## Ge₂SeTe (No. 160)
r2SCAN+rVV10 results
remark: doubtful: the gap is so narrow that the bands may be inverted
orientationally averaged effective hole mass (harmonic average): 0.341 m_0

## K4SSe (P4/mmm)
PBEsol+D3(BJ) results
heat of formation: -1.17 eV/atom

## Ti4B2PSe (P-6m2)
DFT-HSE06 results
calculated band-gap energy: 0.00 eV

## A15 trichromium silicide
r2SCAN+rVV10 results
V/N: 11.2 Å3/atom
observed: volume 11.81 Å³/atom (diffraction)

## TaRhCo (No. 194), (0001)-plane biaxial strain: +1.5%
MACE-MPA-0 (machine-learned potential) results
V/N: 14.2 Å3/atom

## ramsdellite-type titania
DFT-r2SCAN results
total (electronic + ionic) dielectric constant: 53.5
observed: TiO2 (phase not stated): static permittivity 90 (ceramic, 293 K)

## NbOClBr2 (C2), -2.4% uniaxial strain along [100]
HSE06+D3(BJ) results
calculated band-gap energy: 3.18 eV

## TiSiO4 (I41/amd)
PET-OMat-S+D3(BJ) (machine-learned potential) results
V/N: 9.8 Å3/atom